First-principles data

Within DFT (PBEsol), Ir₄CuPt₃ (Fmm2) is found to have a cell volume per atom of 14.2 A^3/atom.

Within SCAN+rVV10, HfSi₅N₈ (I4̄) is found to have a cell volume per atom of 10.3 A^3/atom.

Si4Ge3Sn (Pmm2) (+3% biaxial strain in the (010) plane) was studied in r2SCAN meta-GGA, where its cell volume per atom equals 23.8 A^3/atom.

In the lab, unstrained MgCdC2O6 (R-3) shows a volume of 10.30 Å³/atom (diffraction). Within DFT (PBEsol), dolomite-type MgCdC2O6 (R-3) (-1.5% uniaxial strain along [11-20]) is found to have a cell volume per atom of 10.3 A^3/atom.

Within HSE06 hybrid DFT, CoMn3 (P4/nmm) (remark: doubtful: the cell isn't fully relaxed) is found to have a cell volume per atom of 16.3 A^3/atom.

Within LAK, Pb₄CdS₅ (I4) is found to have a cell volume per atom of 27.2 A^3/atom.

Within rev-vdW-DF2, CN2OSe2 (P212121) (at 4 GPa) (remark: doubtful: the cell isn't fully relaxed) is found to have a cell volume per atom of 15.0 A^3/atom.

CoPtPd₂Si₅ (P3m1) (uniaxially strained by +3% along [0001]) was studied in PET-MAD-S 1.6 (machine-learned potential), where its cell volume per atom equals 15.3 A^3/atom.